Simulation summary

Calculations on HfO6SnSr2 in P4/mcc with rSCAN (remark: doubtful: it includes the strain energy of another functional's geometry) yield an energy relative to the I4/m order of 5.033 meV/atom. Calculations on defect chalcopyrite cadmium indium telluride with DFT (LDA) yield a hole mass (harmonic mean over directions) of 0.150 m_e. With DFT (LDA), we obtain for spinel tin nitride in Fd-3m (under an applied pressure of 3 GPa) a calculated band gap of 1.14 eV. Measurements on Sn3N4 (Fd-3m) at ambient pressure find a band gap of 1.6 eV (powder, soft X-ray absorption and emission spectroscopy). Calculations on Ag3CoCu2Sn6 in P-3m1 with DFT-PBE yield a calculated band gap of 0.00 eV. With PBE+D4, we obtain for alumina (Al2O3) in R3m a volume of 9.1 Å³/atom. In experiments on Al2O3 (R-3c), the volume is 8.47 Å³/atom (diffraction). Calculations on orthorhombic SiSe2 in Ibam with DFT (LDA) yield an electron effective mass of 0.54 m_e. With DFT-PBEsol, we obtain for ordered Cd0.75Zn0.25Se in Pm (under an applied pressure of 8 GPa) (remark: without LO-TO splitting) a highest zone-center phonon of 259 cm-1. With MACE-MPA-0 (machine-learned potential), we obtain for HfSSi in P4/nmm (+2% (001) biaxial strain) (remark: without LO-TO splitting) a highest zone-center phonon of 301 cm-1.